DFT results

We ran HSE06@PBE on SnCdO2 (P4mm, no. 99) (with the lattice vectors of SnZnO2) and found that its calculated band gap is 1.05 eV.
When Ni3Pd (R-3m) is calculated with MACE-MPA-0 (machine-learned potential), the lowest optical phonon at the zone centre (negative if imaginary) is 86.30 cm⁻¹.
We ran DFT-PBEsol on MgZn2O3 (Cm) (+3.6% biaxial strain in the (100) plane, other dimensions held) and found that its hole mass (harmonic mean over directions) is 0.652 m_e, its energy relative to the unstrained cell is 26.47 meV/atom and its mean in-plane stress, positive in tension is 9.540 GPa.
We ran DFT-PBEsol on CdSiMoO6 (P312, no. 149) (+3.6% axial strain in the [1-100] direction) and found that its lowest optical phonon at the zone centre (negative if imaginary) is -32.49 cm⁻¹, its mean electronic relative permittivity is 5.492 and its long-wavelength refractive index (mean over directions) is 2.344.
When clinopyroxene MgGeO3 (C2/c, no. 15) (at p = 4.5 GPa) is calculated with PBEsol+D3(BJ), the calculated smallest direct gap is 2.702 eV. As measured, MgGeO3 (Pbca) at ambient pressure has an optical gap of 5.68 eV (polycrystal, 295 K, diffuse reflectance).
When Al4C2Si (R3m) is calculated with PET-MAD-S 1.6 (machine-learned potential) (remark: doubtful: it relaxed to a cell whose proportions differ from the given one's by over 8%), the volume is 13.7 Å³/atom.
When SnGe2Si3N8 (C2/m, no. 12) is calculated with PET-OMat-S (machine-learned potential) (remark: without LO-TO splitting), the highest zone-center phonon frequency is 833 cm-1.
When InSc3O6 (Cm, no. 8) is calculated with DFT-PBEsol, the mean electron effective mass is 0.57 m_e.
When Bi3N5 (Imm2, no. 44) is calculated with PET-OMat-S (machine-learned potential), the bulk modulus is 93 GPa.
We ran DFT (LDA) on ZrCuSi2 (P4/nmm, no. 129) ((001) in-plane biaxial strain of -3%) and found that its density of states within about 0.2 eV of the Fermi level is 0.348 states/eV per atom, its energy relative to the unstrained cell is 23.64 meV/atom and its mean in-plane stress, positive in tension is -8.902 GPa.
When K2NaCl3 (P-3m1, no. 164) (+2.4% biaxial strain in (0001), no Poisson relaxation) is calculated with WC, the calculated band gap is 4.73 eV.
We ran GFN1-xTB (tight binding) on rock salt TiN (Fm-3m, no. 225) (+1.5% strain along the [110] axis, no transverse cell relaxation) and found that its energy relative to the unstrained cell is 2.616 meV/atom and its uniaxial stress, positive in tension is 5.320 GPa.
We ran DFT-PBE on HfGeO4 (P-421m) and found that its mean electron effective mass is 0.40 m_e.
We ran DFT-PBE on Sc4YAl2N7 (R3m) (at 4 GPa) (remark: doubtful: the gap is so narrow that the bands may be crossed or inverted) and found that its calculated band gap is 0.09 eV.
When Fe5Co8C4 (Cmmm, no. 65) is calculated with DFT-PBE, the lattice constant a is 7.797 Å, the lattice constant b is 16.23 Å and the lattice constant c is 2.612 Å.
When TiSi (Cmmm, no. 65) is calculated with DFT-PBEsol, the volume is 14.1 Å³/atom.
When TaNb3VN5 (R3m) is calculated with DFT (r2SCAN), the calculated band gap is 0.00 eV.
When WNbSi2 (Pmc21, no. 26) is calculated with MACE-MPA-0 (machine-learned potential), the shear modulus (Hill average) is 71.01 GPa, the Young's modulus (Hill average) is 191.2 GPa, the Poisson's ratio (Hill average) is 0.346, the longitudinal speed of sound in a polycrystal is 5.690 km/s, the transverse speed of sound in a polycrystal is 2.762 km/s and the elastic Debye temperature is 375.9 K.
When NaGe2 (P-3m1, no. 164) (with the lattice vectors of SrGe2) is calculated with PET-OMAD-S (machine-learned potential), the lowest optical phonon at the zone centre (negative if imaginary) is 109.1 cm⁻¹.
We ran DFT-PBEsol on Zr2VRu3Si3 (Amm2, no. 38) ((001) in-plane biaxial strain of +1%) and found that its density of states within about 0.2 eV of the Fermi level is 0.639 states/eV per atom, its spin polarisation near the Fermi level is 18.45 %, its largest spin moment on one atom is 0.866 μB, its energy relative to the unstrained cell is 3.014 meV/atom and its mean in-plane stress, positive in tension is 3.488 GPa.
When Ta3Nb2C5 (C2/m, no. 12) (+1% axial strain in the [010] direction) is calculated with DFT (r2SCAN), the lattice constant a is 10.47 Å, the lattice constant b is 3.192 Å, the lattice constant c is 7.729 Å, the density is 11.64 g/cm³, the mean distance to the nearest neighbour is 2.223 Å and the shortest distance from C to its first shell of neighbours is 2.211 Å.
We ran DFT (LDA) on AuAg (Pm-3m, no. 221) and found that its density of states within about 0.2 eV of the Fermi level is 0.282 states/eV per atom and its energy relative to the CuPt type structure is 20.91 meV/atom.
When GeSi5N8 (Pm, no. 6) ((001) in-plane biaxial strain of +0.75%) is calculated with GFN1-xTB (tight binding), the volume is 11.7 Å³/atom.
When TaCo6In (P63/mmc, no. 194) is calculated with DFT-PBE, the net magnetic moment is 0.73 μB/atom.